Computed values

crystal	space group	experiment	functional	mean atomic volume [Å3/atom]
wolframite-type gallium tantalate	-	-	DFT (r2SCAN)	11
ScNaV2O7	C2	-	DFT (r2SCAN)	14
TiFeSi	No. 62	TiFeSi (Ima2): volume = 13.23 Å³/atom (diffraction)	vdW-DF3-opt2	13
Ca3STe2	No. 164	-	PET-OMat-S (machine-learned potential)	29
ordered CdTe0.375Se0.5S0.125	No. 8	-	DFT (r2SCAN)	31
Cs2AsPS6	No. 44	-	PET-MAD-S 1.6 (machine-learned potential)	32
Hf2V2C3N	No. 12	-	PET-OMAD-S (machine-learned potential)	10
ZrGeSeTe3	No. 36	-	r2SCAN+D3(BJ)	29
SrAgO2	No. 12	-	DFT (r2SCAN)	15
MgAg2SiTe2S2	C2	-	DFT-PBEsol	25
Sc4AsBi3	No. 65	-	DFT-PBEsol	25
Ta4W	I4/m	-	r2SCAN+SOC	18
In2TeS4	No. 87	-	DFT-PBEsol	25
Co5Ga6	No. 71	-	DFT (r2SCAN)	12
ZrSn3O8	No. 71	-	DFT (r2SCAN)	12
Sc3GeTe2	No. 70	-	SevenNet-l3i5 (machine-learned potential)	25
Cs2TcBr6	Fm-3m	-	DFT (r2SCAN)	34
KFeMo2O8	No. 164	-	DFT-PBEsol	16
ZrTi2Fe3	No. 123	-	DFT (r2SCAN)	14
Zn7S3Te4	No. 44	-	MACE-MPA-0 (machine-learned potential)	25
YZn4Ga2	No. 65	-	DFT (r2SCAN)	17
BiSO3F	No. 11	-	SevenNet-0 (machine-learned potential)	18
ordered Al0.75Ga0.25Se0.5S0.5	No. 8	-	PET-MAD-S 1.6+D3(BJ) (machine-learned potential)	24
CaMgP2Se6	No. 146	-	MACE-MPA-0+D3(BJ) (machine-learned potential)	25